Computed values

1. kesterite-type CZTS: LDA V/N 18.9 Å³ per atom [experiment: volume 20.02 Å³/atom (293 K, diffraction)]
2. Al8P7As (space group #156): GFN1-xTB (tight binding) V/N 21.5 Å³ per atom
3. stannite copper zinc germanium sulfide, -0.5% biaxial strain parallel to (001): CHGNet 0.3.0 (machine-learned potential) V/N 19.0 Å³ per atom
4. Sr6ZrO8 (space group #225), +1.5% [111] uniaxial strain: MACE-MPA-0 (machine-learned potential) V/N 18.0 Å³ per atom
5. wurtzite cadmium selenide (space group #186), +1.5% [11-20] uniaxial strain: PET-MAD-S 1.6 (machine-learned potential) V/N 29.0 Å³ per atom [experiment: unstrained CdSe (P63mc): volume 28.05 Å³/atom (diffraction)]
6. Al7P4As3 (space group #146): r²SCAN V/N 21.5 Å³ per atom
7. Sc2GeSi2 (space group P4/mbm): LDA V/N 16.9 Å³ per atom
8. chalcopyrite magnesium silicon phosphide (space group #122): PBEsol V/N 20.7 Å³ per atom [experiment: volume 20.65 Å³/atom (diffraction)]
9. IrNiSn4 (space group P4/mmm): r²SCAN V/N 20.7 Å³ per atom
10. ZnHfBi (space group #129): PET-OMAD-S (machine-learned potential) V/N 21.8 Å³ per atom
11. La4Ni2Zn2BC (space group #139): LDA V/N 20.6 Å³ per atom
12. Co2Ni4AlGe5 (space group #139): HSE06 V/N 12.2 Å³ per atom
13. FrK2H3 (space group #164): r²SCAN V/N 26.3 Å³ per atom
14. Li2CdSiS2Te2 (space group #42): SevenNet-0+D3(BJ) (machine-learned potential) V/N 24.0 Å³ per atom
15. AgSn (space group I41/amd): r2SCAN-L V/N 22.2 Å³ per atom
16. CdIn4P4S (space group R3m): WC V/N 25.8 Å³ per atom
17. HfTa2VC3 (space group #160): PBEsol V/N 11.9 Å³ per atom
18. delta′-dititanium nitride, -1% biaxial strain parallel to (100): PBEsol V/N 12.1 Å³ per atom [experiment: unstrained Ti2N (I41/amd): volume 12.58 Å³/atom (diffraction)]
19. Cd3Mg2SeTe4 (space group #119): r²SCAN V/N 33.0 Å³ per atom
20. Sc3GaN4 (space group #65), -1% biaxial strain parallel to (010): SOGGA V/N 10.6 Å³ per atom
21. magnesium orthosilicate (space group #164), +1.2% [11-20] uniaxial strain: r²SCAN V/N 10.5 Å³ per atom [experiment: unstrained Mg2SiO4 (Pnma): volume 10.34 Å³/atom (296 K, diffraction)]
22. LuMgPO (space group #166): PBEsol V/N 16.7 Å³ per atom
23. LiRbTe (space group #216): r2SCAN+rVV10 V/N 39.4 Å³ per atom
24. RaPdCl6 (space group #166): r²SCAN V/N 26.6 Å³ per atom